Simulation summary

[PBEsol] Li2Se in Fdd2 (remark: without LO-TO splitting): top optical phonon = 428 cm⁻¹
[r2SCAN] BaZnGa intermetallic in P4/nmm, no. 129 (remark: without LO-TO splitting): top optical phonon = 161 cm⁻¹
[optB88-vdW] TiRu₃ intermetallic in Pm3̄m, no. 221 (remark: without LO-TO splitting): top optical phonon = 226 cm⁻¹
[PET-OMat-S (machine-learned potential)] Heusler HfCu2Al in Fm-3m (remark: without LO-TO splitting): top optical phonon = 250 cm⁻¹
[MACE-MPA-0 (machine-learned potential)] molybdenum gold carbide Mo₂AuC in R3̄m, no. 166 (remark: without LO-TO splitting): top optical phonon = 351 cm⁻¹
[MACE-MPA-0+D3(BJ) (machine-learned potential)] Al4Se4BrClI2 in P1, on the lattice of Al4Te4BrClI2 (remark: without LO-TO splitting): top optical phonon = 491 cm⁻¹
[PBEsol] Ti₄NiZn intermetallic in P4/mmm, no. 123 (remark: without LO-TO splitting): top optical phonon = 307 cm⁻¹
[PBEsol] cinnabar-phase cadmium telluride, under uniaxial strain of -0.5% in the [11̄00] direction (remark: without LO-TO splitting): top optical phonon = 170 cm⁻¹ [observed: unstrained CdTe (F-43m): highest zone-centre phonon 141 cm⁻¹ (Raman scattering)]
[PBE0-1/3+SOC] Ag3Tl2BiO6 in C2/m (remark: without LO-TO splitting): top optical phonon = 569 cm⁻¹
[HSE06] Zn₂PtAg intermetallic in P4/mmm, no. 123 (remark: without LO-TO splitting): top optical phonon = 190 cm⁻¹
[LDA] RbAu (rubidium auride) in Fm3̄m, no. 225 (remark: without LO-TO splitting): top optical phonon = 79 cm⁻¹
[PBEsol] ScInN2 in P3m1 (remark: without LO-TO splitting): top optical phonon = 561 cm⁻¹
[vdW-DF2] barium copper arsenide BaCu₂As₂ in P4/mmm, no. 123 (remark: without LO-TO splitting): top optical phonon = 168 cm⁻¹
[PBEsol] Nb₄Mo intermetallic in I4/m, no. 87, under biaxial strain of +0.5% in the (001) plane (remark: without LO-TO splitting): top optical phonon = 225 cm⁻¹
[PET-MAD-S 1.6 (machine-learned potential)] francium yttrium selenide FrYSe₂ in R3̄m, no. 166, under uniaxial strain of +1.6% in the [112̄0] direction (remark: without LO-TO splitting): top optical phonon = 186 cm⁻¹
[r²SCAN+D3(BJ)] Zr₃TiP₂Te₄ in Pm, no. 6 (remark: without LO-TO splitting): top optical phonon = 371 cm⁻¹